Calculated properties

layered LiTiO2 (R-3m), (11-20) surface, 7.2 Å film by DFT-r2SCAN -> calculated bandgap 0.00 eV
Ti3NiSi4 (#6) by MS2 -> calculated bandgap 0.00 eV
MnSe (manganese(II) selenide) (#194), (10-10) face, 13.1 Å slab by WC (remark: not the ground state) -> calculated bandgap 0.00 eV [observed: bulk MnSe (NaCl type, Fm-3m): band gap 2.5 eV]
ZnCdSnO4 (Pmc21) by DFT-r2SCAN -> calculated bandgap 1.43 eV
Ba3SrSn4O8 (#1) by HSE06@PBE -> calculated bandgap 2.26 eV
wurtzite BeO (P63mc), (10-10) surface, 4.7 Å film by HSE06@PBE -> calculated bandgap 7.06 eV [observed: bulk BeO (wurtzite, P63mc): band gap 10.6 eV]
beta-germanium(IV) nitride (#176), (0001) face, 7.7 Å slab by revPBE -> calculated bandgap 0.90 eV
zinc-blende indium(III) phosphide, (110) face, 8.3 Å slab by HSE06@PBE -> calculated bandgap 1.93 eV [observed: bulk InP (F-43m): band gap 1.29 eV (298 K)]